{"formula": "Al₂In₂NP₂As", "sg": "Pm, no. 6", "xc": "BLYP", "remark": "doubtful: it includes the strain energy of another functional's geometry", "alloy formation enthalpy from the Pm parent compounds Al₄NP₂As and In₄NP₂As [meV atom⁻¹]": -44.26}
{"formula": "zinc lead telluride (Zn₃PbTe₄)", "sg": "P-43m, no. 215", "xc": "r²SCAN", "theoretical density [g/cc]": 5.741, "average nearest-neighbor distance [Å]": 2.744, "a-axis lattice constant [Å]": 6.417, "mean separation ⟨d⟩ between zinc and its 4 closest neighbors [Å]": 2.700, "mean separation ⟨d⟩ between lead and its 4 closest neighbors [Å]": 3.054}
{"formula": "sodium niobium selenide (Na₃NbSe₄)", "sg": "I-43m, no. 217", "xc": "GGA-PBEsol", "remark": "doubtful", "total (electronic + ionic) dielectric constant": 14.3}
{"formula": "tungsten molybdenum selenide (WMo₃Se₈)", "sg": "P-6m2, no. 187", "case": "uniaxial strain ∥ [11-20]: +0.75%", "xc": "PET-OMAD-S+D3(BJ) (machine-learned potential)", "V/N [Å³ per atom]": 18.8}
{"formula": "Nb₂Tl intermetallic", "sg": "I4/mmm, no. 139", "xc": "HISS", "computed band gap [eV]": 0.00}
{"formula": "silica", "sg": "Cc, no. 9", "xc": "TM", "ΔHf [eV atom⁻¹]": -2.84, "measured": "formation enthalpy -907.4 kJ/mol (298.15 K, assessed thermochemical data)"}
{"formula": "ZrAgZn intermetallic", "sg": "P-6m2, no. 187", "xc": "GGA-PBEsol", "electron-phonon resistivity at 300 K [micro-ohm cm]": 37.1}
{"formula": "BaSrCa₂Sn₂ intermetallic", "sg": "Pmn2₁, no. 31", "xc": "HSE06", "V/N [Å³ per atom]": 36.8}
{"formula": "yttrium niobate", "sg": "P2/c, no. 13", "xc": "r²SCAN", "conduction-band effective mass [m_0]": 1.99}
{"formula": "indium aluminum oxide (InAlO₃)", "sg": "R3c, no. 161", "xc": "PET-OMat-S (machine-learned potential)", "single-crystal elastic constant C44 [GPa]": 81.65, "Poisson's ratio (Voigt–Reuss–Hill average)": 0.271, "aggregate compressional wave velocity VP [km/s]": 6.952, "isotropic aggregate VS [km/s]": 3.899, "Debye temperature ΘD from the average sound velocity [K]": 589.1}
{"formula": "Tl₂SeI₄", "sg": "I4/mmm, no. 139", "xc": "LDA (VWN)", "computed band gap [eV]": 1.01}
{"formula": "antiperovskite Mg₃NSb", "case": "at 15 gigapascals", "xc": "TM", "V/N [Å³ per atom]": 14.2}
{"formula": "Al₅P₂As₂Sb", "sg": "I-4m2, no. 119", "xc": "PET-OMat-S (machine-learned potential)", "V/N [Å³ per atom]": 23.6}
{"formula": "MAX-phase niobium gallium carbide", "case": "ε_biax = -0.75% in the (0001) plane", "xc": "HSE06", "wavenumber of the lowest-lying optical phonon at the Brillouin zone centre (negative if imaginary) [1/cm]": 83.84}
{"formula": "strontium zinc oxide", "sg": "P3₁21, no. 152", "xc": "GGA-PBEsol", "conduction-band effective mass [m_0]": 0.36}
{"formula": "In₄BAs₂PSb₂", "sg": "Cm, no. 8", "case": "ε_biax = -1.6% in the (001) plane", "xc": "HSE12s+SOC", "computed band gap [eV]": 0.39}
{"formula": "molybdenum trisulfide", "sg": "Imma, no. 74", "case": "+2% biaxial strain parallel to (001), zero out-of-plane strain", "xc": "CHGNet 0.3.0 (machine-learned potential)", "E(ε) − E(0) [meV atom⁻¹]": 11.12, "half-trace of the in-plane stress tensor (compression negative) [GPa]": 4.250}
{"formula": "CoNi2Ga3", "sg": "P4/mmm", "case": "at 6 GPa", "xc": "GGA-PBEsol", "V/N [Å³ per atom]": 11.4}
{"formula": "barium lead selenide (BaPbSe₂)", "sg": "R-3m, no. 166", "xc": "optB88-vdW", "V/N [Å³ per atom]": 33.5}
{"formula": "AsPO₂F₆", "sg": "P-1, no. 2", "case": "at 2 gigapascals", "xc": "PBE0-1/3", "computed band gap [eV]": 9.00}
{"formula": "MnSn intermetallic", "sg": "P6/mmm, no. 191", "xc": "r2SCAN+rVV10", "N(E) within ~0.2 eV of EF [states/eV per atom]": 0.521, "spin polarization around the Fermi energy [%]": -9.99, "largest on-site spin moment [Bohr magnetons]": 2.784}
{"formula": "Y₂TeS", "sg": "R3m, no. 160", "xc": "OFR2", "V/N [Å³ per atom]": 24.2}
{"formula": "Fe3Al2Pb", "sg": "P-6m2", "xc": "HSE06", "remark": "without LO-TO splitting", "highest phonon wavenumber at q = 0 (without LO–TO splitting) [1/cm]": 345}
{"formula": "CaNi2GaSi", "sg": "I4mm", "xc": "LAK", "N(E) within ~0.2 eV of EF [states/eV per atom]": 0.642}